Relaxed structures from a DFT study of interstitial K in GeO2 (P3121)

They can include metastable forms and reference structures, such as a clean host or a free molecule. Learned potentials proposed many of the starting structures, and made any amorphous part.

A periodic cell (Ge24KO48, charge +1), relaxed in r2SCAN:
73
Lattice="-4.9875 -8.6387 0 -9.9751 0 0 0 0 -11.3487" pbc="T T T"
Ge -8.666 -6.363 -11.321
O -4.784 -5.047 -10.873
O -6.604 -0.368 -10.868
O -1.691 -0.277 -10.862
O -9.088 -4.72 -10.847
K -2.797 -3.803 -10.401
O -13.837 -7.473 -9.944
O -8.852 -7.426 -9.92
O -6.391 -2.99 -9.926
O -10.706 -2.7 -9.907
Ge -7.623 -0.005 -9.468
Ge -5.558 -4.437 -9.387
Ge -9.905 -4.197 -9.392
Ge -2.734 -0.05 -9.44
O -11.158 -5.385 -8.956
O -3.657 -1.5 -9.027
O -8.587 -1.345 -8.906
O -6.605 -5.68 -8.771
O -4.3 -4.011 -8.181
O -11.625 -8.114 -8.117
O -6.755 -8.361 -8.003
O -8.974 -3.949 -7.939
Ge -11.046 -6.541 -7.607
Ge -3.642 -2.48 -7.543
Ge -8.467 -2.329 -7.461
Ge -6.193 -6.791 -7.443
O -4.464 -6.883 -7.133
O -9.385 -6.8 -7.096
O -1.966 -2.787 -7.066
O -6.808 -2.581 -6.959
O -11.931 -5.937 -6.205
O -9.454 -1.656 -6.172
O -4.353 -1.688 -6.143
O -6.919 -6.137 -5.979
Ge -3.627 -6.212 -5.728
Ge -11.12 -1.991 -5.707
Ge -8.637 -6.222 -5.607
Ge -6.003 -1.892 -5.55
O -1.819 -0.419 -5.271
O -4.267 -4.658 -5.198
O -6.636 -0.299 -5.162
O -9.241 -4.656 -5.093
O -13.803 -7.3 -4.35
O -8.908 -7.363 -4.283
O -11.297 -2.954 -4.233
O -6.208 -2.954 -4.164
Ge -2.851 -0.062 -3.892
Ge -12.744 -8.602 -3.836
Ge -10.274 -4.289 -3.706
Ge -5.186 -4.324 -3.722
O -8.689 -1.407 -3.456
O -6.311 -5.598 -3.263
O -3.843 -1.399 -3.304
O -11.35 -5.595 -3.224
O -6.855 -8.345 -2.473
O -4.086 -4.006 -2.365
O -11.871 -8.238 -2.348
O -9.264 -3.905 -2.307
Ge -6.231 -6.788 -1.973
Ge -8.479 -2.362 -1.994
Ge -3.511 -2.4 -1.897
Ge -11.266 -6.673 -1.828
O -4.573 -7.161 -1.501
O -6.838 -2.659 -1.435
O -9.612 -6.96 -1.323
O -1.857 -2.597 -1.257
O -9.229 -1.456 -0.658
O -7.022 -6.185 -0.53
O -12.208 -6.01 -0.47
O -4.355 -1.89 -0.418
Ge -3.893 -6.492 -0.042
Ge -6.071 -1.977 -0.002
Ge -10.834 -1.726 -0.046

A periodic cell (Ge54KO108, charge +1), relaxed in r2SCAN:
163
Lattice="7.4813 -4.3193 -11.3487 0 8.6387 -11.3487 7.4813 4.3193 11.3487" pbc="T T T"
O 8.091 2.625 -17.469
Ge 6.415 2.357 -16.994
O 5.751 3.92 -16.531
O 8.681 5.642 -15.692
O 6.246 1.335 -15.563
Ge 9.751 4.352 -15.162
Ge 7.288 0.012 -15.056
Ge 4.729 4.269 -15.131
O 11.108 7.233 -14.717
O 6.153 7.262 -14.651
O 8.713 3.028 -14.621
O 8.358 0.383 -13.688
O 5.743 4.64 -13.729
O 10.733 4.677 -13.728
Ge 11.351 6.262 -13.255
Ge 8.957 1.984 -13.236
Ge 6.373 6.212 -13.248
O 5.608 1.643 -12.789
O 3.062 6.005 -12.753
O 8.048 5.973 -12.756
O 10.525 6.962 -11.862
O 8.081 2.478 -11.77
O 5.565 6.923 -11.848
Ge 8.602 -2.164 -11.384
Ge 6.361 2.35 -11.363
Ge 3.893 6.695 -11.358
Ge 8.861 6.68 -11.355
O 7.71 -0.714 -10.882
O 5.788 3.934 -10.861
O 10.813 4.071 -10.872
O 8.23 8.246 -10.866
O 13.213 8.241 -10.859
O 3.26 8.264 -10.866
K 9.657 0.577 -10.413
O 8.687 5.607 -9.954
O 13.735 5.608 -9.969
O 8.584 -3.121 -9.922
O 6.063 1.326 -9.943
O 3.73 5.645 -9.948
Ge 4.773 4.317 -9.459
Ge 9.774 4.321 -9.453
Ge 2.261 8.599 -9.452
Ge 7.239 8.629 -9.456
Ge 12.178 8.565 -9.466
Ge 6.906 -0.114 -9.408
O 8.806 2.893 -9.049
O 3.698 3.016 -8.953
O 11.202 7.183 -8.983
O 6.208 7.292 -8.966
O 1.272 7.26 -8.917
O 5.865 -1.355 -8.784
O 8.168 0.342 -8.219
O 5.793 4.668 -8.058
O 8.252 9.003 -8.061
O 3.282 9.142 -8.129
O 10.761 4.619 -8.025
O 0.841 4.679 -8.017
O 13.178 8.909 -8.045
Ge 8.793 1.888 -7.582
Ge 3.89 1.95 -7.559
Ge 6.424 6.238 -7.566
Ge 6.269 -2.491 -7.477
Ge 1.46 6.235 -7.495
Ge 11.427 6.182 -7.542
O 7.995 -2.611 -7.144
O 10.478 1.605 -7.126
O 5.57 1.692 -7.085
O 8.1 5.999 -7.084
O 13.098 5.945 -7.045
O 3.137 6.01 -7.026
O 10.502 -1.621 -6.26
O 8.009 2.622 -6.2
O 13.017 2.627 -6.197
O 10.607 6.905 -6.16
O 5.622 6.953 -6.163
O 3.169 2.647 -6.098
O 5.544 -1.828 -6.019
Ge 11.334 2.347 -5.76
Ge 8.845 -1.936 -5.749
Ge 6.344 2.383 -5.655
Ge 8.927 6.693 -5.684
Ge 3.84 -1.974 -5.598
Ge 1.495 2.445 -5.596
Ge 3.963 6.723 -5.637
O 8.174 -0.381 -5.257
O 10.709 3.912 -5.252
O 3.291 8.291 -5.2
O 8.352 8.294 -5.23
O 3.268 -0.385 -5.113
O 0.815 3.994 -5.121
O 5.76 3.955 -5.126
O 6.2 9.947 -4.355
O 6.164 1.312 -4.265
O 11.122 1.307 -4.346
O 8.719 5.634 -4.283
O 1.232 1.367 -4.228
O 3.749 5.701 -4.209
O 11.109 9.885 -4.236
Ge 12.121 -0.058 -3.87
Ge 7.293 8.659 -3.868
Ge 7.184 -0.055 -3.828
Ge 9.741 4.276 -3.821
Ge 2.225 0.002 -3.74
Ge 4.761 4.343 -3.72
O 6.316 7.255 -3.447
O 8.67 2.959 -3.346
O 13.684 3.014 -3.271
O 11.189 7.238 -3.306
O 8.668 11.616 -3.293
O 3.658 3.067 -3.206
O 8.213 0.305 -2.439
O 13.095 0.302 -2.449
O 10.773 4.601 -2.421
O 8.227 9 -2.405
O 3.188 0.397 -2.314
O 5.772 4.739 -2.324
Ge 8.856 1.87 -1.97
Ge 6.529 6.295 -1.989
Ge 13.727 1.853 -1.947
Ge 11.403 6.167 -1.923
Ge 8.869 10.555 -1.893
Ge 3.757 1.983 -1.815
O 0.425 1.469 -1.477
O 10.514 1.625 -1.448
O 8.164 6.011 -1.421
O 5.544 10.348 -1.43
O 5.427 1.738 -1.338
O 3.128 6.074 -1.25
O 5.749 7.212 -0.681
O 8.06 2.545 -0.55
O 12.948 2.487 -0.503
O 2.778 2.646 -0.476
O 10.647 6.862 -0.483
O 8.054 11.255 -0.491
Ge 4.152 6.937 -0.059
Ge 11.278 2.283 -0.001
Ge 6.405 2.354 -0.014
Ge 8.962 6.707 -0.001
Ge 6.378 11.004 -0.017
O 10.74 3.881 0.502
O 5.905 3.976 0.452
O 8.389 8.298 0.485
O 11.088 1.217 1.396
O 6.197 1.324 1.401
O 8.725 5.651 1.394
O 4.265 5.94 1.416
Ge 9.748 4.31 1.899
Ge 5.075 4.442 1.917
Ge 7.371 8.666 1.883
O 8.691 2.986 2.374
O 3.821 3.253 2.359
O 6.36 7.321 2.383
O 10.734 4.703 3.312
O 6.023 4.699 3.356
Ge 3.909 2.071 3.695
Ge 8.89 1.93 3.776
Ge 6.52 6.33 3.827
O 5.566 1.77 4.195
O 10.558 1.708 4.288
O 8.179 6.101 4.331
O 8.072 2.632 5.177
Ge 6.388 2.404 5.622
O 5.705 3.948 6.111

A periodic cell (Ge24KO48, charge +1), relaxed in r2SCAN:
73
Lattice="-4.9875 -8.6387 0 -9.9751 0 0 0 0 -11.3487" pbc="T T T"
Ge -3.414 -5.883 -11.347
Ge -11.368 -2.428 -11.342
Ge -6.233 -1.889 -11.315
O -1.99 -0.83 -10.852
O -6.879 -0.31 -10.856
O -9.099 -4.789 -10.849
O -4.171 -4.396 -10.821
O -8.691 -7.403 -9.977
O -13.535 -6.991 -9.936
O -11.437 -3.395 -9.898
O -6.401 -2.968 -9.926
Ge -12.64 -8.424 -9.352
Ge -10.121 -4.482 -9.449
Ge -5.281 -4.235 -9.432
Ge -2.799 -0.157 -9.424
O -6.194 -5.702 -9.079
O -8.851 -1.052 -8.986
O -11.031 -5.868 -8.897
O -3.933 -1.336 -8.812
O -6.588 -8.336 -8.201
O -9.158 -3.836 -8.136
O -4.353 -3.954 -7.961
O -11.663 -8.303 -7.909
Ge -6.016 -6.751 -7.664
Ge -8.635 -2.229 -7.668
Ge -10.966 -6.764 -7.389
Ge -3.691 -2.413 -7.428
O -6.946 -2.412 -7.2
O -4.354 -6.975 -7.108
O -1.986 -2.599 -7.047
O -9.313 -7.126 -6.939
O -6.815 -6.028 -6.259
O -9.426 -1.675 -6.189
O -11.893 -5.982 -6.11
O -4.49 -1.711 -6.021
Ge -3.611 -6.248 -5.671
Ge -1.112 -1.926 -5.669
Ge -6.222 -1.809 -5.717
Ge -8.44 -6.291 -5.646
O -9.228 -4.745 -5.346
O -4.213 -4.643 -5.232
O -1.721 -0.359 -5.154
O -6.809 -0.275 -5.089
O -6.503 -2.975 -4.417
O -11.224 -3.017 -4.286
O -13.852 -7.267 -4.243
O -8.597 -7.212 -4.156
Ge -5.359 -4.221 -3.963
Ge -10.219 -4.413 -3.927
Ge -12.823 -8.591 -3.684
Ge -7.589 -8.576 -3.683
O -11.232 -5.744 -3.379
O -6.355 -5.587 -3.449
O -3.729 -1.192 -3.207
O -8.917 -1.235 -3.111
O -9.129 -4.107 -2.565
O -4.555 -3.823 -2.455
O -6.46 -8.163 -2.37
O -11.839 -8.21 -2.261
Ge -5.981 -6.485 -2
Ge -11.021 -6.687 -1.906
Ge -8.687 -2.544 -1.931
Ge -3.807 -2.348 -1.893
O -9.364 -7.031 -1.415
O -4.284 -6.509 -1.441
O -2.211 -2.946 -1.439
O -7.029 -2.591 -1.375
O -6.818 -6.094 -0.494
O -11.717 -5.812 -0.513
O -9.675 -2.246 -0.488
O -4.576 -1.618 -0.486
K -14.802 -8.533 -0.113
Ge -8.502 -6.353 -0.03

A periodic cell (Ge24KO48, charge +1), relaxed in HSE06:
73
Lattice="-4.9875 -8.6387 0 -9.9751 0 0 0 0 -11.3487" pbc="T T T"
Ge -8.666 -6.376 -11.32
O -4.762 -5.092 -10.825
O -9.084 -4.769 -10.812
O -6.612 -0.421 -10.839
O -1.683 -0.325 -10.826
K -2.797 -3.802 -10.402
O -13.793 -7.5 -9.978
O -6.353 -3.024 -9.962
O -10.679 -2.741 -9.956
O -8.803 -7.447 -9.95
Ge -7.61 -0.013 -9.468
Ge -5.539 -4.436 -9.385
Ge -9.897 -4.208 -9.4
Ge -2.711 -0.046 -9.434
O -3.619 -1.473 -8.999
O -11.134 -5.368 -8.934
O -8.553 -1.326 -8.876
O -6.568 -5.641 -8.737
O -11.628 -8.067 -8.161
O -4.307 -3.962 -8.205
O -6.759 -8.301 -8.024
O -8.985 -3.908 -7.976
Ge -11.066 -6.526 -7.612
Ge -3.65 -2.462 -7.55
Ge -8.489 -2.321 -7.464
Ge -6.206 -6.763 -7.44
O -4.508 -6.857 -7.101
O -9.44 -6.78 -7.068
O -2.01 -2.765 -7.041
O -6.867 -2.566 -6.927
O -11.977 -5.958 -6.244
O -9.5 -1.692 -6.205
O -4.404 -1.719 -6.18
O -6.968 -6.165 -6.003
Ge -3.635 -6.233 -5.727
Ge -11.134 -2.013 -5.707
Ge -8.657 -6.254 -5.606
Ge -6.021 -1.912 -5.558
O -4.26 -4.711 -5.167
O -1.83 -0.474 -5.243
O -9.239 -4.718 -5.06
O -6.622 -0.343 -5.134
O -13.752 -7.329 -4.381
O -8.874 -7.4 -4.31
O -11.252 -2.987 -4.265
O -6.155 -2.971 -4.191
Ge -2.823 -0.06 -3.883
Ge -12.707 -8.598 -3.836
Ge -10.249 -4.292 -3.707
Ge -5.161 -4.322 -3.725
O -8.641 -1.375 -3.432
O -3.792 -1.371 -3.267
O -11.308 -5.565 -3.185
O -6.258 -5.575 -3.229
O -6.835 -8.288 -2.506
O -11.861 -8.181 -2.375
O -4.084 -3.961 -2.391
O -9.264 -3.854 -2.337
Ge -6.227 -6.764 -1.97
Ge -8.498 -2.335 -1.996
Ge -3.525 -2.385 -1.891
Ge -11.268 -6.648 -1.824
O -4.603 -7.132 -1.462
O -6.889 -2.624 -1.414
O -9.651 -6.932 -1.279
O -1.898 -2.566 -1.234
O -9.285 -1.465 -0.693
O -7.056 -6.205 -0.56
O -12.235 -6.02 -0.496
O -4.399 -1.912 -0.445
Ge -3.886 -6.504 -0.034
Ge -6.087 -1.995 -0.007
Ge -10.847 -1.742 -0.049

A periodic cell (Ge24KO48, net moment 1 μB), relaxed in HSE06 with forces of up to 0.10 eV/Å left:
73
Lattice="-4.9875 -8.6387 0 -9.9751 0 0 0 0 -11.3487" pbc="T T T"
Ge -8.636 -6.426 -11.295
Ge -6.078 -2.051 -11.326
O -4.767 -5.099 -10.96
O -9.031 -4.81 -10.789
O -6.587 -0.466 -10.818
O -1.706 -0.374 -10.794
K -2.781 -3.813 -10.325
O -13.785 -7.513 -10.047
O -6.382 -3.125 -9.986
O -10.626 -2.769 -9.957
O -8.819 -7.51 -9.95
Ge -7.611 -0.012 -9.484
Ge -5.518 -4.547 -9.449
Ge -9.828 -4.214 -9.381
Ge -2.771 -0.151 -9.4
O -3.667 -1.562 -8.973
O -6.589 -5.764 -8.851
O -11.085 -5.353 -8.925
O -8.54 -1.32 -8.862
O -4.25 -4.206 -8.319
O -11.657 -8.032 -8.174
O -6.807 -8.361 -8.003
O -8.892 -3.897 -7.971
Ge -11.096 -6.503 -7.603
Ge -6.243 -6.808 -7.488
Ge -3.801 -2.54 -7.426
Ge -8.421 -2.301 -7.435
O -4.555 -6.936 -7.084
O -9.478 -6.767 -7.051
O -2.042 -2.742 -7.041
O -6.787 -2.45 -6.894
O -12.037 -5.933 -6.257
O -9.474 -1.717 -6.193
O -6.987 -6.142 -6.063
O -4.317 -1.401 -5.994
Ge -3.701 -6.213 -5.751
Ge -1.161 -2.009 -5.746
Ge -8.659 -6.251 -5.61
Ge -5.943 -1.761 -5.516
O -4.326 -4.684 -5.207
O -1.739 -0.448 -5.213
O -9.226 -4.71 -5.06
O -6.71 -0.248 -5.126
O -8.855 -7.387 -4.307
O -13.801 -7.248 -4.349
O -11.249 -2.97 -4.275
O -6.153 -2.888 -4.188
Ge -2.825 -0.082 -3.917
Ge -12.771 -8.533 -3.816
Ge -10.238 -4.26 -3.717
Ge -5.193 -4.27 -3.748
O -8.683 -1.321 -3.4
O -11.273 -5.55 -3.187
O -6.288 -5.522 -3.228
O -3.792 -1.348 -3.211
O -6.832 -8.277 -2.543
O -11.876 -8.149 -2.371
O -4.07 -3.96 -2.435
O -9.249 -3.825 -2.348
Ge -6.223 -6.759 -2.01
Ge -8.493 -2.305 -1.988
Ge -3.511 -2.405 -1.873
Ge -11.235 -6.634 -1.83
O -4.591 -7.149 -1.529
O -6.882 -2.603 -1.421
O -9.632 -6.94 -1.271
O -1.881 -2.594 -1.226
O -9.283 -1.459 -0.672
O -7.042 -6.253 -0.573
O -12.214 -6.01 -0.514
O -4.391 -1.967 -0.422
Ge -3.873 -6.508 -0.103
Ge -10.844 -1.763 -0.031

A periodic cell (Ge24KO48, charge +1), relaxed in DD-RSH-CAM:
73
Lattice="-4.9875 -8.6387 0 -9.9751 0 0 0 0 -11.3487" pbc="T T T"
Ge -8.649 -6.391 -11.325
O -4.733 -5.152 -10.752
O -9.037 -4.821 -10.764
O -6.626 -0.489 -10.802
O -1.652 -0.37 -10.777
K -2.808 -3.785 -10.401
O -13.764 -7.56 -10.025
O -8.739 -7.467 -9.985
O -6.333 -3.077 -10.011
O -10.642 -2.796 -10.029
Ge -7.604 -0.033 -9.461
Ge -5.527 -4.444 -9.382
Ge -9.878 -4.221 -9.416
Ge -2.686 -0.048 -9.431
O -3.575 -1.454 -8.978
O -11.112 -5.337 -8.925
O -8.527 -1.31 -8.822
O -6.547 -5.601 -8.688
O -11.624 -8.015 -8.218
O -4.326 -3.909 -8.233
O -6.772 -8.249 -8.042
O -8.994 -3.876 -8.009
Ge -11.087 -6.502 -7.634
Ge -3.656 -2.452 -7.565
Ge -6.235 -6.743 -7.429
Ge -8.518 -2.328 -7.449
O -9.498 -6.754 -7.051
O -4.565 -6.831 -7.061
O -2.051 -2.751 -7.025
O -6.938 -2.56 -6.856
O -12.034 -5.963 -6.309
O -9.556 -1.734 -6.229
O -4.455 -1.749 -6.232
O -7.032 -6.202 -6.017
Ge -3.647 -6.241 -5.731
Ge -1.186 -2.032 -5.71
Ge -8.694 -6.294 -5.606
Ge -6.024 -1.919 -5.559
O -1.87 -0.533 -5.234
O -4.248 -4.752 -5.131
O -6.576 -0.367 -5.093
O -9.251 -4.79 -5.016
O -8.875 -7.454 -4.351
O -13.682 -7.349 -4.422
O -11.222 -3.017 -4.302
O -6.084 -2.965 -4.202
Ge -2.813 -0.063 -3.882
Ge -12.656 -8.583 -3.834
Ge -10.235 -4.286 -3.704
Ge -5.132 -4.309 -3.724
O -8.577 -1.337 -3.419
O -6.196 -5.547 -3.206
O -3.741 -1.342 -3.213
O -11.274 -5.518 -3.123
O -6.798 -8.226 -2.578
O -11.853 -8.115 -2.391
O -4.078 -3.92 -2.407
O -9.26 -3.789 -2.376
Ge -6.205 -6.743 -1.986
Ge -8.503 -2.298 -2.007
Ge -3.532 -2.378 -1.875
Ge -11.277 -6.615 -1.804
O -4.627 -7.112 -1.427
O -6.929 -2.585 -1.396
O -9.698 -6.906 -1.221
O -1.935 -2.526 -1.206
O -9.334 -1.459 -0.745
O -7.082 -6.222 -0.614
O -12.274 -6.018 -0.509
O -4.438 -1.947 -0.463
Ge -10.849 -1.755 -0.054
Ge -3.884 -6.526 -0.02
Ge -6.099 -2.02 -0.008

A periodic cell (Ge24KO48, net moment 1 μB), relaxed in DD-RSH-CAM:
73
Lattice="-4.9875 -8.6387 0 -9.9751 0 0 0 0 -11.3487" pbc="T T T"
Ge -8.625 -6.443 -11.291
Ge -6.089 -2.071 -11.33
O -4.743 -5.147 -10.923
O -6.598 -0.526 -10.783
O -9.013 -4.868 -10.738
O -1.694 -0.425 -10.748
K -2.784 -3.817 -10.34
O -13.747 -7.557 -10.096
O -8.762 -7.535 -9.975
O -6.348 -3.167 -10.029
O -10.599 -2.822 -10.021
Ge -5.486 -4.547 -9.456
Ge -7.605 -0.026 -9.481
Ge -9.819 -4.224 -9.386
Ge -2.752 -0.157 -9.387
O -11.065 -5.323 -8.898
O -3.629 -1.548 -8.939
O -6.545 -5.726 -8.823
O -8.522 -1.297 -8.822
O -4.218 -4.181 -8.373
O -11.661 -7.979 -8.231
O -6.812 -8.307 -8.024
O -8.897 -3.86 -8.005
Ge -11.119 -6.485 -7.614
Ge -6.255 -6.783 -7.487
Ge -3.834 -2.532 -7.43
Ge -8.454 -2.296 -7.429
O -4.6 -6.906 -7.052
O -9.537 -6.747 -7.027
O -2.108 -2.727 -7.015
O -6.862 -2.43 -6.841
O -12.084 -5.956 -6.302
O -9.547 -1.759 -6.232
O -7.044 -6.168 -6.092
O -4.348 -1.395 -6.022
Ge -3.709 -6.228 -5.748
Ge -1.204 -2.029 -5.746
Ge -8.685 -6.282 -5.616
Ge -5.942 -1.772 -5.528
O -4.32 -4.737 -5.166
O -1.766 -0.499 -5.192
O -6.682 -0.283 -5.086
O -9.227 -4.772 -5.023
O -13.745 -7.276 -4.382
O -8.832 -7.422 -4.341
O -11.216 -3.008 -4.314
O -6.09 -2.888 -4.208
Ge -2.805 -0.076 -3.906
Ge -12.73 -8.526 -3.811
Ge -10.219 -4.261 -3.718
Ge -5.168 -4.259 -3.748
O -8.635 -1.285 -3.377
O -6.23 -5.492 -3.188
O -3.737 -1.317 -3.174
O -11.229 -5.518 -3.137
O -6.809 -8.212 -2.588
O -4.064 -3.914 -2.457
O -11.864 -8.092 -2.39
O -9.248 -3.771 -2.383
Ge -6.208 -6.734 -2.006
Ge -8.509 -2.276 -1.992
Ge -3.518 -2.393 -1.868
Ge -11.234 -6.611 -1.818
O -4.611 -7.128 -1.501
O -6.932 -2.567 -1.395
O -9.67 -6.916 -1.214
O -1.921 -2.56 -1.198
O -9.34 -1.462 -0.713
O -7.067 -6.267 -0.603
O -12.24 -6.015 -0.538
O -4.433 -1.99 -0.456
Ge -3.863 -6.524 -0.099
Ge -10.856 -1.779 -0.031
